DFT results

LDA gives Kr (space group Fm-3m) (P = 6 GPa) an average volume per atom of 27.7 A^3/atom.
HSE06+D3 gives C₁₀H₄F₂O₂S (space group Pnma) a longest F bond length in the first coordination shell of 1.349 Å.
PBEsol gives Cl1 Cu1 La1 O7 Sb2 (space group P4/mmm) a spin polarisation in the vicinity of the Fermi level of -21.89 % and a maximum local spin moment of 0.575 μ_B.
As measured, C12H28NiP2Se4 (P21/c) has a volume of 10.85 Å³/atom (100 K, diffraction). rVV10 predicts that C12H28NiP2Se4 (space group P21/c) has an average volume per atom of 10.6 A^3/atom.
rev-vdW-DF2 predicts that Ga4 In2 Se1 Te5 (space group Cm) (biaxially strained by +3% in the (010) plane) has an average volume per atom of 32.9 A^3/atom.
AM05 predicts that Ag1 Cu1 Mn4 Pt2 (space group C222) (biaxially strained by +3% in the (001) plane) has a magnetization M of 0.02 μB per atom.
rev-vdW-DF2 predicts that Hf2In2C (space group R-3m) has a density of states within about 0.2 eV of the Fermi energy of 0.372 states/eV per atom.
Experimentally, C7H3F2N (P21/m) has a volume of 11.80 Å³/atom (172 K, diffraction). HSE06+D3(BJ) gives C₇H₃F₂N (space group P2₁/m) an average volume per atom of 11.7 A^3/atom.
r2SCAN gives Co4 Ni3 (space group Cm) a density of states within about 0.2 eV of the Fermi energy of 0.890 states/eV per atom, a spin polarisation in the vicinity of the Fermi level of -67.89 % and a maximum local spin moment of 1.927 μ_B.
MACE-MPA-0 (machine-learned potential) gives Fe5 Ni1 Pd1 Pt1 (space group Amm2) an average volume per atom of 12.9 A^3/atom.
PBEsol gives Mg3 Se1 Te5 Zn3 (space group P3m1) an enthalpy of formation of -0.61 eV per atom.
PBEsol predicts that Cs2 F6 Mn1 (space group P-3m1) (biaxially strained by +1% in the (0001) plane) has an average volume per atom of 17.8 A^3/atom.
PET-OMAD-S+D3(BJ) (machine-learned potential) gives Ga1 N3 Sc2 (space group Cmcm) (biaxially strained by +1.5% in the (100) plane) an average volume per atom of 12.3 A^3/atom.
SOGGA gives Cs2 Ge1 Mg1 (space group Cmcm) a calculated energy band gap of 0.16 eV.
PBEsol gives Cd1 Co2 Nd1 (space group Pmma) (remark: 4f moments left out) a density of states within about 0.2 eV of the Fermi energy of 1.120 states/eV per atom, a spin polarisation in the vicinity of the Fermi level of -42.12 % and a maximum local spin moment of 1.404 μ_B.
HSE06 gives Cu1 O1 P1 Th1 (space group P4/nmm) (biaxially strained by -1% in the (110) plane) a calculated energy band gap of 0.00 eV.